Computed values

crystal; symmetry; case; method; remark; result; measured
Sn1 Ti2; P6_3/mmc; -; HISS; -; volume 17.7 Å³/atom; volume = 17.81 Å³/atom (diffraction)
CdGa2O4 spinel; -; at 4 GPa; GGA-PBEsol; -; "hole mass (harmonic mean over directions) 1.454 m_e; shear modulus (Hill average) 54.96 GPa; Young's modulus (Hill average) 150.4 GPa; elastic constant C11 228.9 GPa; elastic constant C12 170.8 GPa"; -
Cs1 K1 S1; Pnma; -; MS-PBEl; -; volume 37.5 Å³/atom; -
La2HfO2; I4/mmm; -; HSE06; -; theoretical band gap 0.00 eV; -
Co4 Mo1 Rh1 Ru1 Ta1; Amm2; +3% uniaxial strain along [100]; HSE06; -; "density of states within about 0.2 eV of the Fermi level 0.464 states/eV per atom; energy relative to the unstrained cell 15.58 meV/atom; uniaxial stress, positive in tension 13.43 GPa"; -
Ir2 Mn1 Ta1; Pmmm; -; r2SCAN-L; not the ground state; "density of states within about 0.4 eV of the Fermi level 0.724 states/eV per atom; largest spin moment on one atom 2.325 μB"; -
LaIr2Sn2; I4/mmm; -; SevenNet-l3i5 (machine-learned potential); doubtful: it relaxed to a cell whose proportions differ from the given one's by over 8%; lowest optical phonon at the zone centre (negative if imaginary) -29.62 cm⁻¹; -
Mn1 Ni3 S2 Se2; Cmm2; -; SevenNet-l3i5 (machine-learned potential); -; formation energy -0.42 eV/atom; -
S8 Sn1 V1 W2; Imm2; -2.25% biaxial strain in the (010) plane; HSE06+D3(BJ); doubtful: the cells may be in different spin or electronic states, so their differences needn't come from the stated change; "density of states within about 0.4 eV of the Fermi level 0.148 states/eV per atom; spin polarisation near the Fermi level 21.41 %; largest spin moment on one atom 1.399 μB"; -
ordered Mg1.5Cd0.5Hf2Au3; Pm; -; r²SCAN; -; "density 12.26 g/cm³; mean distance to the nearest neighbour 2.758 Å; lattice constant a 7.999 Å; lattice constant b 4.611 Å; lattice constant c 8.093 Å; β of the conventional cell 109.2 °"; -
In3 Pt2; P-3m1; -4.5% uniaxial strain along [0001]; vdW-DF3-opt2; -; density of states within about 0.2 eV of the Fermi level 0.247 states/eV per atom; -
In1 K1 S2; Pna2_1; -; r²SCAN; -; volume 28.6 Å³/atom; In1 K1 S2 (C2/c): volume = 27.91 Å³/atom (diffraction)
Ru4 Sc3 V1; R-3m; +1.5% biaxial strain in the (0001) plane; r²SCAN; -; strain normal to the (0001) plane -1.435 %; -
Na2Cu2CrTe4; C2/m; -; PET-OMat-S (machine-learned potential); -; "shear modulus (Hill average) 10.12 GPa; Young's modulus (Hill average) 27.43 GPa; Poisson's ratio (Hill average) 0.356; longitudinal speed of sound in a polycrystal 2.858 km/s; transverse speed of sound in a polycrystal 1.352 km/s; elastic Debye temperature 155.9 K"; -
C3 Mo1 Ta1 Ti1; C2/m; -; WC; -; density of states within about 0.4 eV of the Fermi level 0.397 states/eV per atom; -
C2 Ga1 Ta4 Zn1; P-6m2; -; vdW-DF; doubtful: it includes the strain energy of another functional's geometry; formation energy -0.47 eV/atom; -
Br2 Cl4 Hf1 Na2; C2/m; -; GGA-PBEsol; doubtful; mean electron effective mass 2.09 m_e; -
CaO; P63/mmc; -; r²SCAN; -; mean electron effective mass 0.83 m_e; CaO (phase not stated): electron mass = 0.68 m_e (700 to 800 K, polaron, Hall mobility)
IrCu2Ni; I4/mmm; -2.4% biaxial strain in the (100) plane, other dimensions held; GGA-PBEsol; -; "density of states within about 0.2 eV of the Fermi level 1.522 states/eV per atom; mean Fermi velocity 1.850 10⁵ m/s; spin polarisation near the Fermi level -25.95 %; largest spin moment on one atom 0.302 μB; energy relative to the unstrained cell 22.12 meV/atom; mean in-plane stress, positive in tension -12.93 GPa"; -
WMo3S4Te4; P-6m2; -; HSE06+D3(BJ); -; theoretical band gap 0.00 eV; -
Nb4CuTe8; F-43m; -; HSE06; -; volume 26.1 Å³/atom; -
I2 Pb3 Se1 Te1; Cm; -; GGA-PBEsol; -; formation energy -0.59 eV/atom; -
TiNi2; Fd-3m; on the lattice of TiMo2; GGA-PBEsol; -; net magnetic moment 0.19 μB/atom; -
Pt3 Se8 Ta1; C2/m; at 4 GPa; r2SCAN+D3(BJ); -; "longest distance from Se to its first shell of neighbours 2.588 Å; change in volume -8.807 %"; -
RhSeSO8; Cm; at 2 GPa; HSE06+D3(BJ); -; largest spin moment on one atom 0.552 μB; -
TiTaGe2Si2; F222; -; GGA-PBEsol; without LO-TO splitting; highest zone-center phonon frequency 375 cm-1; -
Au3 Cr1; Pm-3m; +2% biaxial strain in the (001) plane; PET-OMat-S (machine-learned potential); -; volume 17.5 Å³/atom; -
Ag3Pd2Sn; C2; at 5 GPa; GGA-PBEsol; -; density of states within about 0.2 eV of the Fermi level 0.335 states/eV per atom; -
C10H6N2Se2; P-1; -; LDA; -; theoretical band gap 0.44 eV; -
Al7 Co1 Mo1 Nb2; Cm; -; HISS; -; theoretical band gap 0.00 eV; -
PbSc2ZrO6; R32; -; RPA@r2SCAN; -; formation energy -3.05 eV/atom; -
B1 Ga2 In1 P4; R3m; -; optB88-vdW; -; formation energy -0.14 eV/atom; -